| Formula | Symmetry | Case | Method | Theoretical energy band gap [eV] | measured |
|---|---|---|---|---|---|
| H2CdO2 | Cm | - | HSE06@PBE | 3.2 | H2CdO2 (P-3m1): band gap = 4.45 eV (nanostructure, 40 nm, optical absorption) |
| K2SbNbO6 | Pmm2 | -3% biaxial strain in the (100) plane, other dimensions held | RPBE | 1.4 | - |